Simulation summary

crystal	space group	case	experiment	functional	result
Tm2Mn12InSn11	P-6m2, No. 187	-	-	GGA-PBE	lattice parameter a 5.435 angstrom; unit cell dimension c 18.04 angstrom
HgCd3S2Se2	P3m1, No. 156	ε_biax = +2% in the (0001) plane	-	GGA-PBEsol	lattice parameter a 4.310 angstrom; unit cell dimension c 13.54 angstrom; mass density 5.792 g cm⁻³; mean nearest-neighbour distance 2.587 angstrom; smallest first-neighbour distance of mercury 2.568 angstrom; longest Hg–neighbour distance in the first coordination sphere 2.592 angstrom
Ga2B2N3P	Pmm2	at 2 GPa	-	PBE+D3(BJ)	lattice parameter a 2.647 angstrom; b-axis lattice constant 2.866 angstrom; unit cell dimension c 11.33 angstrom; mass density 4.522 g cm⁻³; mean nearest-neighbour distance 1.742 angstrom; smallest first-neighbour distance of gallium 1.849 angstrom
ScZnInO4	R3m, No. 160	-	-	GGA-PBE	lattice parameter a 3.437 angstrom; unit cell dimension c 26.86 angstrom; mass density 5.241 g cm⁻³; mean nearest-neighbour distance 2.055 angstrom; smallest first-neighbour distance of zinc 1.997 angstrom; longest Zn–neighbour distance in the first coordination sphere 2.064 angstrom
FeCoB2	Amm2, No. 38	-	-	GGA-PBE	lattice parameter a 3.002 angstrom; b-axis lattice constant 2.869 angstrom; unit cell dimension c 7.311 angstrom; mass density 7.194 g cm⁻³; mean nearest-neighbour distance 1.967 angstrom; smallest first-neighbour distance of boron 1.836 angstrom
W2Se3S	-	sheet	-	GGA-PBE	lattice parameter a 6.569 angstrom; b-axis lattice constant 11.38 angstrom; mean nearest-neighbour distance 2.481 angstrom; vertical height h between the lowest and highest atoms 3.451 angstrom; smallest first-neighbour distance of tungsten 2.414 angstrom; longest W–neighbour distance in the first coordination sphere 2.556 angstrom
β-divanadium hydride	C2/m, No. 12	ε_biax = +3% in the (001) plane	V2H (C2/m): a = 4.457, b = 3.002, c = 4.476 Å (powder, 300 K, on the paper's own axes)	GGA-PBEsol	lattice parameter a 4.511 angstrom; b-axis lattice constant 3.007 angstrom; unit cell dimension c 4.285 angstrom; mass density 5.929 g cm⁻³; mean nearest-neighbour distance 1.776 angstrom; smallest first-neighbour distance of vanadium 1.776 angstrom
AuScSe2	P3m1	-	-	GGA-PBEsol	lattice parameter a 4.276 angstrom; unit cell dimension c 6.206 angstrom; mass density 6.756 g cm⁻³; mean nearest-neighbour distance 2.590 angstrom; smallest first-neighbour distance of selenium 2.554 angstrom; longest Se–neighbour distance in the first coordination sphere 2.648 angstrom
zinc sulphide (ZnS)	P6_3mc, No. 186	-	ZnS (wurtzite, P63mc): density = 4 g/cm³ (293 to 298 K)	GGA-PBEsol	lattice parameter a 3.789 angstrom; unit cell dimension c 61.89 angstrom; mass density 4.204 g cm⁻³; mean nearest-neighbour distance 2.320 angstrom; smallest first-neighbour distance of sulfur 2.320 angstrom; longest S–neighbour distance in the first coordination sphere 2.325 angstrom
SnGe	P3m1	-3.6% uniaxial strain along [0001]	-	GGA-PBEsol	lattice parameter a 4.347 angstrom; unit cell dimension c 13.71 angstrom; mass density 5.665 g cm⁻³; mean nearest-neighbour distance 2.583 angstrom; smallest first-neighbour distance of germanium 2.464 angstrom; longest Ge–neighbour distance in the first coordination sphere 2.636 angstrom
Li2ScTa	Pmm2	+0.75% uniaxial strain along [100]	-	LDA	lattice parameter a 2.738 angstrom; b-axis lattice constant 5.230 angstrom; unit cell dimension c 4.985 angstrom; mass density 5.579 g cm⁻³; mean nearest-neighbour distance 2.712 angstrom; smallest first-neighbour distance of tantalum 2.738 angstrom
TiMo3N4	P-6m2, No. 187	ε_biax = +1.5% in the (0001) plane	-	GGA-PBE	lattice parameter a 2.899 angstrom; unit cell dimension c 11.24 angstrom; mass density 7.946 g cm⁻³; mean nearest-neighbour distance 2.164 angstrom; smallest first-neighbour distance of titanium 2.174 angstrom; longest Ti–neighbour distance in the first coordination sphere 2.174 angstrom
Hg4S2SeTe	P3m1, No. 156	P3m1 configuration, 20% heteroatomic pairs	-	GGA-PBE	lattice parameter a 4.403 angstrom; unit cell dimension c 14.46 angstrom; mass density 7.340 g cm⁻³; mean nearest-neighbour distance 2.657 angstrom
PdAu2In3	R3m, No. 160	under an applied pressure of 8 GPa	-	r²SCAN	lattice parameter a 4.437 angstrom; unit cell dimension c 21.71 angstrom; mass density 11.37 g cm⁻³; mean nearest-neighbour distance 2.671 angstrom; smallest first-neighbour distance of indium 2.640 angstrom; longest In–neighbour distance in the first coordination sphere 3.282 angstrom
TaNb3P4	P1, No. 1	C2 ordering	-	GGA-PBEsol	lattice parameter a 4.687 angstrom; b-axis lattice constant 4.687 angstrom; unit cell dimension c 6.126 angstrom; mass density 7.792 g cm⁻³; mean nearest-neighbour distance 2.517 angstrom
zirconium silicon sulfide (ZrSiS)	P4/nmm, No. 129	under an applied pressure of 6 GPa	ZrSiS (tetragonal PbFCl type, P4/nmm) at ambient pressure: a = 3.545, c = 8.058 Å (single crystal, 293 K, single-crystal X-ray diffraction); ZrSiS (tetragonal, P4/nmm) at ambient pressure: density = 4.91 g/cm³ (directly measured density)	GGA-PBEsol	lattice parameter a 3.478 angstrom; unit cell dimension c 7.899 angstrom; mass density 5.259 g cm⁻³; mean nearest-neighbour distance 2.557 angstrom
Nb2AsP	Imm2, No. 44	+3% strain applied along the [010] axis	-	GGA-PBEsol	lattice parameter a 3.320 angstrom; b-axis lattice constant 3.505 angstrom; unit cell dimension c 11.33 angstrom; mass density 7.350 g cm⁻³; mean nearest-neighbour distance 2.546 angstrom; smallest first-neighbour distance of niobium 2.510 angstrom
TaNbCo4	P-6m2	-	-	GGA-PBE	lattice parameter a 4.767 angstrom; unit cell dimension c 7.729 angstrom; mass density 11.13 g cm⁻³; mean nearest-neighbour distance 2.501 angstrom; smallest first-neighbour distance of tantalum 2.780 angstrom; longest Ta–neighbour distance in the first coordination sphere 2.926 angstrom
CuZr	Pm-3m, No. 221	ε_biax = +2% in the (111) plane	unstrained CuZr (CsCl type, Pm-3m): a = 3.262 Å; unstrained CuZr (amorphous, metallic glass): density = 7.33 g/cm³	GGA-PBEsol	lattice parameter a 3.250 angstrom; mass density 7.492 g cm⁻³; mean nearest-neighbour distance 2.743 angstrom; smallest first-neighbour distance of copper 2.743 angstrom; longest Cu–neighbour distance in the first coordination sphere 2.839 angstrom; strain along the (111) plane normal -1.856 %
hexagonal lanthana	-	ε_biax = -2% in the (0001) plane	unstrained La2O3 (P-3m1): density = 6.51 g/cm³ (theoretical full density); unstrained La2O3 (hexagonal, P-3m1): a = 3.938, c = 6.142 Å	GGA-PBEsol	lattice parameter a 3.827 angstrom; unit cell dimension c 6.191 angstrom; mass density 6.892 g cm⁻³; mean nearest-neighbour distance 2.388 angstrom; smallest first-neighbour distance of lanthanum 2.315 angstrom; longest La–neighbour distance in the first coordination sphere 2.683 angstrom
InNaO	P4/mmm, No. 123	-	-	GGA-PBE	lattice parameter a 3.417 angstrom; unit cell dimension c 4.511 angstrom; mass density 4.848 g cm⁻³; mean nearest-neighbour distance 2.309 angstrom
Bi2O3	P-3m1	-	Bi2O3 (monoclinic, P21/c): density = 9.04 g/cm³	GGA-PBE	lattice parameter a 3.887 angstrom; unit cell dimension c 6.040 angstrom; mass density 9.792 g cm⁻³; mean nearest-neighbour distance 2.407 angstrom; smallest first-neighbour distance of bismuth 2.337 angstrom; longest Bi–neighbour distance in the first coordination sphere 2.366 angstrom
CuPt-ordered In2AsSb	R3m, No. 160	-	-	GGA-PBE	lattice parameter a 4.537 angstrom; unit cell dimension c 22.23 angstrom; mass density 5.359 g cm⁻³; mean nearest-neighbour distance 2.730 angstrom; smallest first-neighbour distance of antimony 2.820 angstrom; longest Sb–neighbour distance in the first coordination sphere 2.872 angstrom
Se5Te	C2, No. 5	ε_biax = +3% in the (010) plane	-	PBE+D3(BJ)	lattice parameter a 13.06 angstrom; b-axis lattice constant 3.979 angstrom; unit cell dimension c 7.356 angstrom; mass density 5.459 g cm⁻³; mean nearest-neighbour distance 2.498 angstrom; smallest first-neighbour distance of tellurium 2.686 angstrom